Computed values

Task: estimate the r²SCAN result for TaMn$_{3}$ (P3m1).
Answer: largest site-resolved magnetic moment 3.74 Bohr magnetons, magnetization 0.00 T and magnitude of the spin polarization at the Fermi level 0.00 %

Task: estimate the r²SCAN result for ScFe$_{8}$In$_{4}$ (I4/mmm).
Answer: largest site-resolved magnetic moment 3.07 Bohr magnetons, magnetization 1.20 T, magnitude of the spin polarization at the Fermi level 24 % and energy by which FM order is favored over the best competing order 177 meV per magnetic atom

Task: estimate the r²SCAN result for Ti$_{2}$VPd (Fm-3m).
Answer: largest site-resolved magnetic moment 1.77 Bohr magnetons, magnetization 0.23 T, magnitude of the spin polarization at the Fermi level 36 % and energy by which FM order is favored over the best competing order 95 meV per magnetic atom

Task: estimate the r2SCAN+U result for Mg2Mn3O8 (C2/m).
Answer: largest site-resolved magnetic moment 2.63 Bohr magnetons, magnetization 0.00 T and energy by which FM order is favored over the best competing order -3 meV per magnetic atom

Q: What does r²SCAN give for FeBi2 (I4/mcm)?
A: The largest site-resolved magnetic moment is 2.98 Bohr magnetons, the magnetization is 0.00 T, the magnitude of the spin polarization at the Fermi level is 0.00 % and the energy by which FM order is favored over the best competing order is -16 meV per magnetic atom.

Task: estimate the r2SCANh result for Mn5O8 (C2/m).
Answer: largest site-resolved magnetic moment 4.08 Bohr magnetons, magnetization 0.00 T and energy by which FM order is favored over the best competing order -23 meV per magnetic atom
Experiment gives it an ordered moment of 2.4 μB (for Mn, 9 K, neutron powder diffraction).

Task: estimate the r²SCAN result for Co$_{3}$GeSe$_{5}$ (P2/m).
Answer: largest site-resolved magnetic moment 1.10 Bohr magnetons, magnetization 0.08 T, magnitude of the spin polarization at the Fermi level 83 % and energy by which FM order is favored over the best competing order 13 meV per magnetic atom

Task: estimate the r²SCAN result for YFe$_{8}$In$_{4}$ (I4/mmm).
Answer: largest site-resolved magnetic moment 3.07 Bohr magnetons, magnetization 1.18 T, magnitude of the spin polarization at the Fermi level 20 % and energy by which FM order is favored over the best competing order 169 meV per magnetic atom

Task: estimate the r²SCAN result for VCo$_{2}$Ni (R-3m).
Answer: largest site-resolved magnetic moment 1.13 Bohr magnetons, magnetization 0.30 T and magnitude of the spin polarization at the Fermi level 37 %

Q: What does r²SCAN give for ordered Sr$_{0.25}$Ca$_{0.75}$RuO$_{3}$ (Pm)?
A: The largest site-resolved magnetic moment is 1.13 Bohr magnetons, the magnetization is 0.40 T, the magnitude of the spin polarization at the Fermi level is 100 % and the energy by which FM order is favored over the best competing order is 48 meV per magnetic atom.

Task: estimate the r²SCAN result for CaCo$_{2}$GeN (Cmcm).
Answer: largest site-resolved magnetic moment 1.03 Bohr magnetons, magnetization 0.00 T, magnitude of the spin polarization at the Fermi level 0.00 % and energy by which FM order is favored over the best competing order -53 meV per magnetic atom

Q: What does r²SCAN give for orthorhombic MnNiGe?
A: The largest site-resolved magnetic moment is 3.53 Bohr magnetons, the magnetization is 0.98 T, the magnitude of the spin polarization at the Fermi level is 3 % and the energy by which FM order is favored over the best competing order is 6 meV per magnetic atom.

Q: What does r2SCAN+U give for Fe$_{4}$O$_{5}$ (Cmcm)?
A: The largest site-resolved magnetic moment is 3.96 Bohr magnetons, the magnetization is 0.00 T and the energy by which FM order is favored over the best competing order is -86 meV per magnetic atom.

Q: What does r²SCAN give for BaRu$_{2}$O$_{6}$ (P-31m)?
A: The largest site-resolved magnetic moment is 1.39 Bohr magnetons, the magnetization is 0.00 T and the energy by which FM order is favored over the best competing order is -249 meV per magnetic atom.

Q: What does r2SCAN+U give for Ni2V4O9 (Cc) (remark: the magnetic order is undecided)?
A: The largest site-resolved magnetic moment is 1.65 Bohr magnetons, the magnetization is 0.16 T and the energy by which FM order is favored over the best competing order is -22.3 meV per magnetic atom.

Task: estimate the r²SCAN result for CoSeS (P2$_{1}$3).
Answer: largest site-resolved magnetic moment 1.08 Bohr magnetons, magnetization 0.25 T, magnitude of the spin polarization at the Fermi level 100 % and energy by which FM order is favored over the best competing order 87 meV per magnetic atom

Q: What does HSE06 give for Sr$_{8}$Fe$_{8}$O$_{23}$ (I4/mmm) (remark: the magnetic order is undecided)?
A: The largest site-resolved magnetic moment is 3.93 Bohr magnetons, the magnetization is 0.41 T and the energy by which FM order is favored over the best competing order is -29 meV per magnetic atom.

Task: estimate the r²SCAN result for Ti2Ga (P63/mmc).
Answer: largest site-resolved magnetic moment 1.05 Bohr magnetons, magnetization 0.18 T, magnitude of the spin polarization at the Fermi level 24 % and energy by which FM order is favored over the best competing order 36 meV per magnetic atom

Q: What does r²SCAN give for RuB (F-43m)?
A: The largest site-resolved magnetic moment is 0.71 Bohr magnetons, the magnetization is 0.41 T, the magnitude of the spin polarization at the Fermi level is 57 % and the energy by which FM order is favored over the best competing order is 61 meV per magnetic atom.

Task: estimate the r²SCAN result for Sc$_{7}$Tl$_{3}$ (Cmmm) (remark: the magnetic order is undecided).
Answer: largest site-resolved magnetic moment 0.56 Bohr magnetons, magnetization 0.00 T, magnitude of the spin polarization at the Fermi level 0.00 % and energy by which FM order is favored over the best competing order -10 meV per magnetic atom

Task: estimate the r²SCAN result for PrTiGe (P4/nmm) (remark: 4f moments left out; the magnetic order is undecided).
Answer: largest site-resolved magnetic moment 0.86 Bohr magnetons, magnetization 0.00 T, magnitude of the spin polarization at the Fermi level 0.00 % and energy by which FM order is favored over the best competing order -3 meV per magnetic atom

Q: What does r²SCAN give for Mg$_{2}$Co$_{5}$GeB$_{2}$ (P4/mbm) (remark: the magnetic order is undecided)?
A: The largest site-resolved magnetic moment is 0.44 Bohr magnetons, the magnetization is 0.00 T, the magnitude of the spin polarization at the Fermi level is 0.00 % and the energy by which FM order is favored over the best competing order is -4 meV per magnetic atom.

Task: estimate the r2SCAN+U result for La3VO6 (Cmc21) (remark: the magnetic order is undecided).
Answer: largest site-resolved magnetic moment 1.44 Bohr magnetons, magnetization 0.15 T and energy by which FM order is favored over the best competing order 0.0 meV per magnetic atom

Q: What does r²SCAN give for Ti2ZnGa (P4/mmm)?
A: The largest site-resolved magnetic moment is 0.88 Bohr magnetons, the magnetization is 0.00 T, the magnitude of the spin polarization at the Fermi level is 0.00 % and the energy by which FM order is favored over the best competing order is -19 meV per magnetic atom.